Calculated properties

Calculations on Mo2VC (space group P63/mmc) (on the lattice of Ti2VC) with SCAN+rVV10 yield a density of states within about 0.2 eV of the Fermi level of 0.560 states/eV per atom, a spin polarisation near the Fermi level of 23.36 % and a largest spin moment on one atom of 1.171 μB.
With PBEsol, we obtain for orthorhombic Cu2 Ni1 W1 (space group Pmmm, no. 47) a density of states within about 0.2 eV of the Fermi level of 0.679 states/eV per atom, a shear modulus (Hill average) of 65.44 GPa, a Young's modulus (Hill average) of 178.8 GPa, a Drude plasma energy (mean over directions) of 5.454 eV, a resistivity times mean free path, ρλ (mean over directions) of 8.226 10⁻¹⁶ Ω m² and a Poisson's ratio (Hill average) of 0.366.
With r2SCAN, we obtain for tetragonal Rh3 Ti2 W1 (space group P4/mmm, no. 123) a density of states within about 0.2 eV of the Fermi level of 0.838 states/eV per atom, a Drude plasma energy (mean over directions) of 5.921 eV, a Drude plasma energy (in the basal plane) of 5.837 eV, a Drude plasma energy (along c) of 6.085 eV, a resistivity times mean free path, ρλ (mean over directions) of 7.461 10⁻¹⁶ Ω m² and a resistivity times mean free path, ρλ (in the basal plane) of 7.310 10⁻¹⁶ Ω m².
Calculations on rhombohedral Se6 Sn2 Ti1 (space group R-3, no. 148) with mBEEF yield a density of states within about 0.2 eV of the Fermi level of 0.330 states/eV per atom.
With HSE06, we obtain for trigonal C5 Nb2 Si2 Ta1 (space group P3m1, no. 156) a density of states within about 0.2 eV of the Fermi level of 0.194 states/eV per atom.
Calculations on cubic Nb3 V1 (space group Fm-3m, no. 225) (on the lattice of TiNb3) with PBEsol+SOC yield a density of states within about 0.2 eV of the Fermi level of 1.636 states/eV per atom and a mean Fermi velocity of 4.309 10⁵ m/s.
Calculations on La4PdAg3 (space group P4/mmm) with HSE06 yield a density of states within about 0.2 eV of the Fermi level of 0.768 states/eV per atom.
With OFR2, we obtain for hexagonal Au1 Sn1 Sr1 (space group P63/mmc, no. 194) a density of states within about 0.2 eV of the Fermi level of 0.810 states/eV per atom.
Calculations on tetragonal Al1 C2 Hf1 (space group P4/mmm, no. 123) (+1.2% uniaxial strain along [001]) with r2SCAN yield a density of states within about 0.2 eV of the Fermi level of 0.586 states/eV per atom, a mean Fermi velocity of 4.531 10⁵ m/s, an energy relative to the unstrained cell of 1.282 meV/atom and a uniaxial stress, positive in tension of 3.356 GPa.
With PBEsol, we obtain for cubic Ni3 Pb1 (space group Pm-3m, no. 221) (on the lattice of Pt3Pb) a density of states within about 0.2 eV of the Fermi level of 1.013 states/eV per atom, a mean Fermi velocity of 1.013 10⁵ m/s and a largest spin moment on one atom of 0.000 μB.
Calculations on tetragonal In1 Ta8 (space group I4/mmm, no. 139) with HSE06 yield a density of states within about 0.2 eV of the Fermi level of 0.774 states/eV per atom.
Calculations on monoclinic C3 Ti4 (space group C2/m, no. 12) (on the lattice of V4C3) with PBEsol yield a density of states within about 0.2 eV of the Fermi level of 0.299 states/eV per atom.
Calculations on monoclinic Al2 Ti5 (space group C2/m, no. 12) with SCAN+rVV10 (remark: doubtful: the average over energy may be far from the value at the Fermi level itself, and can even change the other way) yield a density of states within about 0.2 eV of the Fermi level of 0.959 states/eV per atom.
Calculations on orthorhombic C2 Co1 Lu1 (space group Amm2, no. 38) with LDA yield a density of states within about 0.2 eV of the Fermi level of 0.396 states/eV per atom.
With HISS, we obtain for MnFe2Co3 (space group P4/mmm) (+1.2% biaxial strain in the (110) plane) a density of states within about 0.2 eV of the Fermi level of 0.220 states/eV per atom, a spin polarisation near the Fermi level of -15.25 %, a largest spin moment on one atom of 3.920 μB, an energy relative to the unstrained cell of 2.781 meV/atom and a mean in-plane stress, positive in tension of 3.172 GPa.
Calculations on SrMgCuSi2 (space group I-4m2) with HISS+SOC yield a density of states within about 0.2 eV of the Fermi level of 0.179 states/eV per atom.
With PBEsol, we obtain for tetragonal Nb2 Rh1 V1 (space group P4/mmm, no. 123) a density of states within about 0.2 eV of the Fermi level of 0.886 states/eV per atom, a mean Fermi velocity of 2.949 10⁵ m/s, a shear modulus (Hill average) of 50.03 GPa, a Young's modulus (Hill average) of 139.4 GPa, an elastic constant C11 of 276.8 GPa and an elastic constant C12 of 203.7 GPa.
Calculations on hexagonal Al2 Sc1 (space group P6/mmm, no. 191) with HSE03 yield a density of states within about 0.2 eV of the Fermi level of 0.325 states/eV per atom and a mean Fermi velocity of 5.963 10⁵ m/s.
Calculations on trigonal C1 In2 O1 Zr4 (space group P-3m1, no. 164) with HSE06 yield a density of states within about 0.2 eV of the Fermi level of 0.397 states/eV per atom.
With LDA, we obtain for NiGe3Se2Te2 (space group Cm) (on the lattice of SnGe3Se2Te2) a density of states within about 0.2 eV of the Fermi level of 0.653 states/eV per atom.
With TM, we obtain for hexagonal Ge1 In2 Ni3 (space group P6/mmm, no. 191) a density of states within about 0.2 eV of the Fermi level of 0.553 states/eV per atom.
Calculations on rhombohedral Au3 In2 Sb5 (space group R3m, no. 160) (on the lattice of In2Ga3Sb5) with PBEsol yield a density of states within about 0.2 eV of the Fermi level of 0.600 states/eV per atom.
Calculations on tetragonal Ga1 La3 Zn2 (space group P4/mmm, no. 123) (+1.5% biaxial strain in the (100) plane) with PBEsol yield a density of states within about 0.2 eV of the Fermi level of 1.036 states/eV per atom, an energy relative to the unstrained cell of 1.984 meV/atom and a mean in-plane stress, positive in tension of 0.911 GPa.
With HSE06, we obtain for orthorhombic Nb1 Pt1 (space group Pmma, no. 51) a density of states within about 0.2 eV of the Fermi level of 0.566 states/eV per atom and a mean Fermi velocity of 6.160 10⁵ m/s.
With PBEsol, we obtain for cubic Co7 Ge1 (space group Fm-3m, no. 225) a density of states within about 0.2 eV of the Fermi level of 1.281 states/eV per atom, a spin polarisation near the Fermi level of -65.88 %, a shear modulus (Hill average) of 91.36 GPa, a Young's modulus (Hill average) of 242.7 GPa, an elastic constant C11 of 304.7 GPa and an elastic constant C12 of 200.3 GPa.
With PBEsol, we obtain for TiWPtAl3 (space group Amm2) a density of states within about 0.2 eV of the Fermi level of 0.367 states/eV per atom, a shear modulus (Hill average) of 82.25 GPa, a Young's modulus (Hill average) of 212.7 GPa, a Drude plasma energy (mean over directions) of 2.886 eV, a resistivity times mean free path, ρλ (mean over directions) of 25.23 10⁻¹⁶ Ω m² and a Poisson's ratio (Hill average) of 0.293.
With HSE06, we obtain for trigonal Ir2 Ni1 (space group P-3m1, no. 164) (on the lattice of RuIr2) a density of states within about 0.2 eV of the Fermi level of 0.488 states/eV per atom, a spin polarisation near the Fermi level of 13.21 % and a largest spin moment on one atom of 1.276 μB.
Calculations on tetragonal Nb1 Ni2 Si2 (space group I4/mmm, no. 139) with r2SCAN yield a density of states within about 0.2 eV of the Fermi level of 0.544 states/eV per atom.
With r²SCAN+rVV10, we obtain for Mn2AlB2 MAB phase (+1% biaxial strain in the (001) plane) a density of states within about 0.2 eV of the Fermi level of 0.318 states/eV per atom, a spin polarisation near the Fermi level of 57.16 % and a largest spin moment on one atom of 0.551 μB. As measured, unstrained Mn2AlB2 (Cmmm) has an ordered moment of 0.71 μB (for Mn, 1.6 K, neutron powder diffraction).
Calculations on monoclinic Mg2 Pd2 Sc1 (space group C2/m, no. 12) (+1.6% uniaxial strain along [001], other dimensions held) with HISS+SOC (remark: doubtful: it relaxed to a cell whose proportions differ from the given one's by over 8%) yield a density of states within about 0.2 eV of the Fermi level of 0.328 states/eV per atom, an energy relative to the unstrained cell of 2.054 meV/atom and a uniaxial stress, positive in tension of 2.274 GPa.
Calculations on delta-AuSn (space group P63/mmc) with r2SCAN yield a density of states within about 0.2 eV of the Fermi level of 0.316 states/eV per atom and a mean Fermi velocity of 12.05 10⁵ m/s.
Calculations on tetragonal Au1 Ti1 Zr1 (space group I4mm, no. 107) (on the lattice of ZrTiPd) with HISS+SOC yield a density of states within about 0.2 eV of the Fermi level of 0.294 states/eV per atom and a mean Fermi velocity of 5.105 10⁵ m/s.